Computed values

| Crystal | Space group | Case | Method | Remark | Calculated band gap [eV] | experiment |
|---|---|---|---|---|---|---|
| M'-type YTaO$_4$ | - | P2/c starting geometry | DFT-PBEsol | - | 3.97 | optical gap = 5.1 eV (at an unstated temperature, from absorption and luminescence, on a powder) |
| Sr$_2$ZnWO$_6$ | P2$_1$/c | ε$_{biax}$ = -2% in the (001) plane | DFT (LDA) | - | 2.77 | - |
| YSc2In3N6 | C2/m | +1.5% biaxial strain in the (010) plane, other dimensions held | DFT-PBEsol | - | 1.65 | - |
| Sn$_3$GeO$_4$ | Cm | at a pressure of 1 GPa | B3LYP | - | 2.60 | - |
| NaCl-type CsF | - | - | B3PW91 | - | 7.75 | band gap = 9.9 eV (rocksalt) |
| Sn3SiGe4 | P3m1 | -3.6% biaxial strain in the (11-20) plane | PBE0 | doubtful: the step to a band edge, which was taken from another method's bands, may not hold here | 0.00 | - |
| NbMoCo$_6$ | P4/mmm | - | TPSS | - | 0.00 | - |
| Au$_2$Cu$_2$InSn | I4mm | shear strain of +1.12% between the [110] and [001] directions | DFT-r2SCAN | - | 0.00 | - |
| HfPtSe$_4$ | P2/m | +1% [001] uniaxial strain | mBJ | doubtful: the k-points may have missed a band edge, or a crossing of bands | 0.44 | - |
| Ba2CoB6O12 | R-3 | - | DFT-PBE | - | 0.00 | - |
| PtAu | P4/mmm | - | DFT-PBEsol | - | 0.00 | Au0.5Pt0.5 (alloy): band gap = 0 eV (metallic, no gap) |
| Sc$_2$InN$_3$ | C2/m | ε$_{biax}$ = +2.4% in the (001) plane | DFT-PBE | - | 0.96 | - |